DFT results

Within DFT (r2SCAN), Ir₂Ni₆PPa₂ (#38) is found to have a calculated band-gap energy of 0.00 eV.
lanthanum zinc titanate (#225) was studied in hybrid DFT (HSE06), where its calculated band-gap energy equals 3.96 eV. Measurements on La2ZnTiO6 (P21/c) find a band gap of 3.9 eV (powder, diffuse reflectance).
Within HSE06+D3, TlGaSe2 (I-4m2) is found to have a calculated band-gap energy of 1.25 eV. Experiment gives TlGaSe2 (C2/c) a band gap of 1.93 eV (indirect).
InNi₄Pr (#216) was studied in DFT (r2SCAN) (remark: 4f levels left out), where its calculated band-gap energy equals 0.00 eV.
Within hybrid DFT (HSE06), defect chalcopyrite mercury gallium telluride is found to have a calculated band-gap energy of 1.53 eV.
RuP (Pnma) was studied in DFT (r2SCAN), where its calculated band-gap energy equals 0.00 eV.
Cs₃F₈Nb (#121) was studied in DD-r²SCANH with spin-orbit coupling, where its calculated band-gap energy equals 9.19 eV.
BaCdPt (#129) was studied in r²SCAN+rVV10, where its calculated band-gap energy equals 0.00 eV.
PbCdTeO6 (P312) was studied in hybrid DFT (HSE06), where its calculated band-gap energy equals 2.18 eV.
Gd₂I₂Sn (#164) was studied in HSE06+D3, where its calculated band-gap energy equals 0.15 eV.
Within hybrid DFT (HSE06), NaO₄TiY (#113) is found to have a calculated band-gap energy of 4.29 eV.
Within hybrid DFT (HSE06), Cd₃GeO₅ (#129) is found to have a calculated band-gap energy of 1.98 eV.